First-principles data

Calculations on a sheet of GaS (-0.75% uniaxial strain in its plane, at right angles to a shortest lattice vector) with DFT (PBEsol) yield a separation of the outermost nuclei along the surface normal of 4.623 angstrom, a maximum first-shell bond length around gallium of 2.434 angstrom and an in-plane transverse strain of 0.215 %.
Calculations on Al₃P₂As [Imm2] (-2.25% uniaxial deformation along [001], cell otherwise fixed) with GW (G₀W₀@PBE) yield a calculated band gap Eg of 2.05 eV.
With PBE+D3(BJ), we obtain for HfVS₄ [P6̄m2] (constrained to the MoVS₄ lattice) a calculated band gap Eg of 0.00 eV.
Calculations on CoSbS [P213] with DFT (PBE) yield an a of 5.844 angstrom, a mass per unit volume of 7.081 g/cc, a mean nearest-neighbor separation of 2.395 angstrom, a minimum distance from Sb to its nearest neighbors of 2.525 angstrom and a maximum first-shell bond length around antimony of 2.541 angstrom. Experimentally, CoSbS (P213) has a = 5.844 Å (ullmannite type, high-pressure modification, 298 K) and a density of 7.08 g/cm³ (ullmannite type, 298 K, high-pressure modification, X-ray density).
With HSE06@PBE, we obtain for ordered Sn₀.₅Si₀.₂₅Ge₀.₂₅O₂ [Pmmm] a calculated band gap Eg of 3.40 eV.
Calculations on Ga₂AlN₂Sb [P3m1] with PET-OMat-S (machine-learned potential) yield an elastic tensor component C11 of 166.3 GPa, an elastic tensor component C12 of 71.86 GPa, an elastic tensor component C13 of -1.87 GPa, an elastic tensor component C33 of 26.86 GPa and an elastic tensor component C44 of -1.01 GPa.
With vdW-DF-cx, we obtain for α-quartz silicon dioxide an average volume per atom of 12.0 Å³/atom. Experiment gives it a volume of 12.58 Å³/atom (diffraction).
Calculations on ordered Hf₁.₅Zr₁.₅AlN [Amm2] with DFT (PBEsol) yield an a of 8.879 angstrom, a cell length b of 3.311 angstrom, a c-axis length of 11.37 angstrom, a mass per unit volume of 8.856 g/cc, a mean nearest-neighbor separation of 2.357 angstrom and a minimum distance from N to its nearest neighbors of 2.203 angstrom.
Calculations on MnFePdNi [P4mm] with revTPSS yield an average volume per atom of 12.6 Å³/atom.
Calculations on Hg₂Sb₂Te₅ [P3̄m1] (P3̄m1 configuration, 43% heteroatomic pairs) with r2SCAN meta-GGA yield an electronic DOS in a window of about ±0.4 eV centered on the Fermi energy of 0.397 states/eV per atom.
With AM05, we obtain for PbZnTe₂ [I4/mcm] an average volume per atom of 27.9 Å³/atom.
Calculations on rubidium germanium bromide [Pm3̄m] (at 2 gigapascals) with DFT-LDA (remark: doubtful) yield an isotropic aggregate VP of 3.700 km s⁻¹, a transverse acoustic velocity vT in polycrystalline form of 1.975 km s⁻¹ and a Debye temperature from elastic constants of 214.4 K.
With WC, we obtain for ordered Ga₀.₅Al₁.₅O₃ [Cm] (-1% [100] uniaxial strain) a calculated smallest direct gap of 3.755 eV. In experiments on Ga0.5Al1.5O3 (alloy, R-3c), the band gap is 7.88 eV (film, XPS energy-loss onset).
Calculations on lithium hydroxide [P4/nmm] (-0.8% [110] uniaxial strain) with PBEsol+D3(BJ)-ATM yield a lowest optical phonon frequency at Γ (imaginary shown as negative) of 280.3 cm⁻¹, a one-third of the trace of the high-frequency dielectric tensor of 2.425 and a n∞ (orientational average) of 1.557. When unstrained LiOH (P4/nmm) is measured, the refractive index is 1.464.
Calculations on ScHf₂Nb [Pmm2] with DFT (PBEsol) yield an electronic DOS in a window of about ±0.2 eV centered on the Fermi energy of 0.950 states/eV per atom and an average electron speed at the Fermi level of 2.873 10⁵ m/s.
With r2SCAN meta-GGA, we obtain for beta-manganese(II) selenide (remark: not the ground state) a net spin moment of 2.50 μB/atom.
With PBE+U, we obtain for Rb₂Fe₃HfF₁₂ [C2/m] a formation energy per atom of -3.15 eV atom⁻¹.
Calculations on PtCu₅ [C2/m] with MACE-MPA-0 (machine-learned potential) yield a Hill-averaged shear modulus GH of 51.01 GPa and a Hill-averaged Young's modulus of 137.4 GPa.
Calculations on Ga3AlO6 [Cm] (at 2 GPa) with DFT (PBE) yield an a of 12.31 angstrom, a cell length b of 3.046 angstrom, a c-axis length of 5.806 angstrom, a mass per unit volume of 5.211 g/cc, a mean nearest-neighbor separation of 1.847 angstrom and a minimum distance from Al to its nearest neighbors of 1.786 angstrom.
Calculations on ordered Si₀.₅Ge₀.₅ [Pmma] (+1% (010) biaxial strain) with DFT (PBEsol) yield a maximum first-shell bond length around silicon of 2.414 angstrom and a perpendicular strain ε⊥ along the (010) normal of -0.483 %.
Calculations on IrAl [Pnma] with PET-OMAD-S (machine-learned potential) yield a formation energy per atom of -0.60 eV atom⁻¹. Experiment gives IrAl (Pm-3m) a formation enthalpy of -185 kJ/mol (give or take 0.018, by direct synthesis calorimetry).
With CHGNet 0.3.0 (machine-learned potential), we obtain for Sr2MnSnO6 [P4/mmm] (remark: not the ground state; without LO-TO splitting) a top zone-centre optical mode of 611 cm⁻¹.
With r2SCAN meta-GGA, we obtain for ordered Cd₀.₇₅Hg₀.₂₅S [P3m1] (-1% [112̄0] uniaxial strain) an average electron effective mass of 0.11 m_0.
With DFT (PBE), we obtain for ordered Mg₀.₃₇₅Zn₀.₆₂₅S [Pm] a formation energy per atom of -0.99 eV atom⁻¹.
Calculations on a two-dimensional structure of Sb₂Se₂Te with DFT-LDA (remark: doubtful) yield an ionization potential of 5.60 eV.
With PET-OMAD-S (machine-learned potential), we obtain for a sheet of MoSeTe a lowest optical phonon frequency at Γ (imaginary shown as negative) of 135.0 cm⁻¹.
Calculations on Y₃LuO₆ [R3] with DFT (PBE) yield an average electron effective mass of 0.48 m_0.
Calculations on ordered Sn₀.₂Si₀.₈C [P3m1] (+3% [112̄0] uniaxial strain) with PBE+D3(BJ) yield an average electron effective mass of 0.43 m_0.
With r2SCAN meta-GGA, we obtain for body-centered cubic elemental silver an electronic DOS in a window of about ±0.2 eV centered on the Fermi energy of 0.270 states/eV per atom, an average electron speed at the Fermi level of 14.45 10⁵ m/s, an elastic tensor component C11 of 94.90 GPa, an elastic tensor component C12 of 104.1 GPa and an elastic tensor component C44 of 56.20 GPa.
Calculations on iron(II) chloride [C2/m] (constrained to the MnCl₂ lattice) with rVV10 yield a maximum phonon frequency at Γ (simulation cell) of 249.1 cm⁻¹ and a max. atomic spin moment ms of 3.453 μB. When unstrained FeCl2 (hexagonal, R-3m) is measured, the ordered moment is 4.4 μB (for Fe, neutron diffraction).
With MACE-MPA-0 (machine-learned potential), we obtain for LaMn2Ag3 [P6/mmm] a formation energy per atom of 0.08 eV atom⁻¹.
With r2SCAN meta-GGA, we obtain for ZnFeGaO₄ [Imma] a net spin moment of 0.00 μB/atom.